Simulation summary

Compound & Space group & System & experimental value & Theory & Remark & Result \\
\hline
hexagonal LiO & P6₃/mmc & - & optical gap 3.0 eV (powder, 295 K, UV/Vis diffuse reflectance) & HSE06@PBE & - & theoretical direct band gap 4.434 eV \\
tetragonal CoPtSi₂ & P4mm & - & - & WC & doubtful: it includes the strain energy of another functional's geometry & ΔH_f -0.5 eV atom⁻¹ \\
Co3NiSiGe & P3m1 & - & - & SevenNet-0 (machine-learned potential) & - & ΔH_f -0.3 eV atom⁻¹ \\
Ba2PdO3 & Immm & - & volume 17.39 Å³/atom (diffraction) & PBE & - & average volume per atom 18 Å³/atom \\
orthorhombic TlTaO₄ & Cmc2₁ & - & - & MACE-MPA-0 (machine-learned potential) & - & average volume per atom 15 Å³/atom \\
trigonal GaAlNP & P3m1 & +1.6% biaxial strain in the (0001) plane, other dimensions held & - & PBE & - & elastic strain energy 5.943 meV atom⁻¹; average in-plane stress (tensile positive) 3.669 GPa \\
tetragonal SrMgH₄ & P4/mmm & - & - & PBEsol & - & near-Fermi-level density of states (DOS, window half-width ≈ 0.2 eV) 0.061 states/eV per atom \\
orthorhombic Mg₂CdAsP & Pmm2 & - & - & PBE & doubtful: the average over energy may be far from the value at the Fermi level itself, and can even change the other way & near-Fermi-level density of states (DOS, window half-width ≈ 0.4 eV) 0.129 states/eV per atom \\
orthorhombic TiMoCo & Ima2 & -1.2% biaxial strain in the (100) plane & - & PBEsol & - & cell parameter a 4.846 Å; lattice parameter b 5.773 Å; lattice parameter c 5.803 Å; density ρ 8.296 g/cc; average nearest-neighbor distance 2.467 Å; distance from molybdenum to the closest atom in its first coordination shell 2.490 Å \\
TiTaCo6 & P4/mmm & - & - & WC & doubtful: it includes the strain energy of another functional's geometry & ΔH_f -0.2 eV atom⁻¹ \\
orthorhombic KNbO₃ & - & -2.25% biaxial strain in the (100) plane, other dimensions held & - & revPBE & doubtful: it includes the strain energy of another functional's geometry & elastic strain energy 44.16 meV atom⁻¹ \\
cubic W₄GaTe₈ & F4̄3m & - & - & PBE & - & ΔH_f -0.1 eV atom⁻¹ \\
tetragonal BaSrZr₂O₆ & P4/mmm & - & - & PBEsol & - & average volume per atom 14 Å³/atom \\
trigonal Sc₂GaN₃ & P3̄m1 & - & - & PET-OMAD-S (machine-learned potential) & - & average volume per atom 11 Å³/atom \\
Co2RuSi & Fm-3m & - & - & RPBE & - & near-Fermi-level density of states (DOS, window half-width ≈ 0.2 eV) 1.022 states/eV per atom; ⟨v_F⟩ 2.871 10⁵ m/s; spin polarization near the Fermi level -48.56 %; maximum local spin moment 1.458 μ_B \\
tetragonal NbZrSi₂O₈ & I4̄m2 & -3% biaxial strain in the (110) plane & - & PET-OMAD-S (machine-learned potential) & - & elastic strain energy 18.55 meV atom⁻¹; average in-plane stress (tensile positive) -9.384 GPa \\
cubic La₂TiVO₆ & Fm3̄m & - & - & PET-OMat-S (machine-learned potential) & - & G_VRH 61.59 GPa; VRH Young's modulus 165.6 GPa; C11 318.5 GPa; C12 106.3 GPa; C44 42.10 GPa; polycrystalline Poisson's ratio ν (Hill average) 0.344 \\
monoclinic Pd₂Ni₂SiGe₃ & Pm & +3.6% biaxial strain in the (001) plane, other dimensions held & - & PBE & - & average nearest-neighbor distance 2.434 Å; distance from germanium to the closest atom in its first coordination shell 2.396 Å; longest Ge bond length in the first coordination shell 2.921 Å \\
CrTaSe₄ & - & 2D sheet, +1.6% uniaxial strain along a shortest lattice vector & - & HSEsol & - & maximum local spin moment 3.047 μ_B \\
Bi₂S₃ & - & 2D sheet, +2.4% biaxial strain in its plane & - & PBEsol & - & elastic strain energy 8.727 meV atom⁻¹; mean normal membrane stress (tension positive) 2.084 N/m \\
tetragonal Sr₃Mn₂O₅Br₂ & I4/mmm & - & - & PBEsol & - & average volume per atom 16 Å³/atom \\
cubic RuSi & P2₁3 & on the lattice of CoSi & - & PBE & - & minimum optical phonon frequency ω_min at the Γ point (imaginary modes negative) 204.4 cm-1 \\
orthorhombic LaNbO₄ & Cmmm & - & - & r2SCAN & - & harmonic mean of the directional hole effective masses 1.315 m0 \\
tetragonal ScAlN₂ & P4/mmm & - & - & MS2 & doubtful: it includes the strain energy of another functional's geometry & ΔH_f -1.5 eV atom⁻¹ \\
trigonal CdBeSSe & P3m1 & - & - & vdW-DF-cx & doubtful & bulk modulus K 21 GPa \\
columbite-type MgNb₂O₆ & - & - & optical gap 4.2 eV (single crystal, 15 K, optical absorption edge) & HSE06@PBE & - & theoretical band gap E_g 5.6 eV \\
tetragonal TaAg₂ & I4/mmm & at 9 GPa & - & PBEsol & - & average volume per atom 16 Å³/atom \\
monoclinic Si₃C₂Ge & Cm & at 3 GPa & - & SevenNet-l3i5 (machine-learned potential) & - & average volume per atom 13 Å³/atom \\
2H-SnS₂ & P3̄m1 & at 4.5 GPa & SnS2 (P-3m1) at ambient pressure: electronic permittivity 7.6 (in the basal plane) & PBE+D3(BJ) & - & minimum optical phonon frequency ω_min at the Γ point (imaginary modes negative) 213.9 cm-1; relative permittivity ε_r (electronic contribution, averaged over directions) 9.873 \\
Sn₂WCrS₈ & - & 2D sheet, +1.5% biaxial strain in its plane & - & PBEsol & - & theoretical band gap E_g 0.0 eV \\
beta-quartz SiO₂ & - & - & SiO2 (P42/mnm): optical gap 8.75 eV (single crystal, 290 K, optical absorption threshold) & HSE06@PBE & - & theoretical direct band gap 7.565 eV \\
BeHg3Zn2S6 & Cm & - & - & PBEsol & - & ΔH_f -0.5 eV atom⁻¹ \\